DFT results

* AlInSe2 (space group I-42d, tetragonal), under an applied pressure of 0.5 GPa: PBEsol0 calculated energy band gap 2.45 eV
* C18H12CuS12 (space group P-1, triclinic): rVV10 average volume per atom 12.6 Å3/atom [experiment: volume = 12.90 Å³/atom (293 K, diffraction)]
* P4Pb2SiSn (space group I-4, tetragonal): SCAN+rVV10 enthalpy of formation 0.08 eV per atom
* Cd3Pb2Se4Te (space group R3m): r²SCAN average volume per atom 34.0 Å3/atom
* IrTiZr (space group Imma, orthorhombic): GGA-PBEsol average volume per atom 17.1 Å3/atom
* Al3Fe2Hf3Rh (space group P-62m, hexagonal): GGA-PBEsol lowest zone-centre optic mode frequency (negative when imaginary) 98.99 cm^-1
* Mo5Pd (space group P4/mmm), on the lattice of Ta5Pd: WC DOS near E_F (about ±0.2 eV) 1.217 states/eV per atom
* tetragonal zircon bismuth orthovanadate, biaxially strained by +0.8% in the (100) plane: HSE average volume per atom 14.4 Å3/atom [experiment: unstrained BiVO4 (I41/amd): volume = 14.63 Å³/atom (diffraction)]